Formula	Space group	Case	Method	Remark	Result	expt.
Pb3O4	P42/mbc	-	r²SCAN	-	formation enthalpy -1.17 eV per atom	formation enthalpy = -718.6 kJ/mol (298 K, Kubaschewski thermochemical tables)
NbGaBa2O6	P4/mmm, no. 123	neutral Ba vacancy defect, supercell size: 30 atoms, reference: pure elements	GGA-PBEsol	-	formation enthalpy 8.81 eV	-
CrB-type YGe	Cmcm, no. 63	(110) face, 11.8 Å thick	r²SCAN	-	computed bandgap 0.00 eV	bulk YGe (Cmcm): band gap = 0 eV (metallic, no gap)
PtAgRbF6	P312, no. 149	neutral interstitial Li, supercell of 27 atoms	mBEEF	-	computed largest Eg near the Fermi energy 1.968 eV; computed energy gap between occupied and unoccupied states 0.000 eV	-
Cu5Pt2Ge	Pbam, no. 55	(100) face, 13.1 Å thick	r²SCAN	-	avg. NN distance rNN 2.501 Å; film thickness measured between the outermost atomic centers 12.51 Å; closest atom–atom distance 2.414 Å	-
Cu3Na2Ge4O12	P-1, no. 2	Sb replacing Ge (5-fold site), 1/8 substitution	HSE	not the ground state	total magnetization of the cell 5 μB; largest single-site spin moment (m_max) 0.768 μB	-
ZnIr3	P-6m2, no. 187	(11-20) face, 5.4 Å thick	GGA-PBEsol	-	near-Fermi-level density of states (DOS, window half-width ≈ 0.2 eV) 1.249 states/eV per atom	-
LuLi2KSb2	P-3m1, no. 164	(11-20) face, 6.9 Å thick	HSE	-	E_surf 0.51 J m⁻²	-
Ta2ScK3O9	P-3m1, no. 164	neutral O vacancy defect (next to 2 Ta), supercell of 30 atoms	GGA-PBEsol	-	near-Fermi-level density of states (DOS, window half-width ≈ 0.4 eV) 0.353 states/eV per atom	-
Zr4Ti2Ge3	Amm2	-	OFR2	-	near-Fermi-level density of states (DOS, window half-width ≈ 0.4 eV) 0.735 states/eV per atom	-
PtCa2As2	-	(001) thin film, approximately 10 Å thick, indexed in the ordered unit cell, with Bi on the outermost As sites	SG4	-	near-Fermi-level density of states (DOS, window half-width ≈ 0.2 eV) 0.454 states/eV per atom	-
Cr3Nb2Si	P63/mmc, no. 194	-	HSE	-	elastic constant C33 464.9 GPa; elastic constant C44 121.2 GPa; Poisson's ratio (Voigt–Reuss–Hill average) 0.276	-
Mg2Sc2Au3Zn	P-4m2	Ag substituting for Mg, 1 in 8	r²SCAN	-	substitutional energy 0.73 eV	-
CoNiCu3	I4mm	(110) surface, 7.0 Å film	r²SCAN	-	avg. NN distance rNN 2.439 Å; film thickness measured between the outermost atomic centers 5.289 Å; closest atom–atom distance 2.378 Å	-
Hf2As	P31m, no. 157	Pb replacing As (site 1 of 2), 1/9 substitution	r²SCAN	-	substitutional energy 2.90 eV	-
IrCo2Al4	R-3m	(0001) surface, 19.4 Å film	TM	-	computed bandgap 0.00 eV	-
SrTiO3 (STO)	R-3, no. 148	(10-11) face, 8.9 Å thick	HSE	-	computed Eg (direct) 4.673 eV	bulk SrTiO3 (perovskite, Pm-3m): smallest direct gap = 3.75 eV (ellipsometry)
HgPbSnO2Cl2	Cm, no. 8	-	DFT-LDA	doubtful: it includes the strain energy of another functional's geometry	E_mix (ref. Pb2HgO2Cl2 and Sn2HgO2Cl2, both C2/m) -5.184 meV per atom	-
Al5Ru6W	Cmmm, no. 65	-	MACE-MPA-0 (machine-learned potential)	-	incompressibility 238 GPa	-
Fe2Pt2Ni5	-	(100) film, about 12 Å thick (on the ordered crystal's own axes), with Co for the outermost Ni	GGA-PBEsol	-	near-Fermi-level density of states (DOS, window half-width ≈ 0.2 eV) 1.050 states/eV per atom; electron spin polarization in an energy window around EF -65.80 %; largest single-site spin moment (m_max) 2.782 μB	-
α-cristobalite silicon dioxide	P41212, no. 92	vanadium replacing Si, 1/8 substitution	HSE	-	computed largest Eg near the Fermi energy 3.016 eV; computed energy gap between occupied and unoccupied states 3.016 eV; total magnetization of the cell 1 μB; largest single-site spin moment (m_max) 0.796 μB	undoped SiO2 (amorphous): band gap = 8.8 eV (photoconductivity threshold taken as the gap)
CoAlCl6	-	Rh substituting for Co in a sheet, 1 in 4	HSE	-	electron affinity 4.92 eV	-
MoTa2Ti6	P-3, no. 147	neutral Ti antisite on the Ta site, supercell size: 27 atoms, reference: pure elements	HSE	doubtful: it includes the strain energy of another functional's geometry	formation enthalpy -0.13 eV	-
NaLiTiTeO6	R3	-	r²SCAN	-	volume per atom 11.6 Å³ per atom	-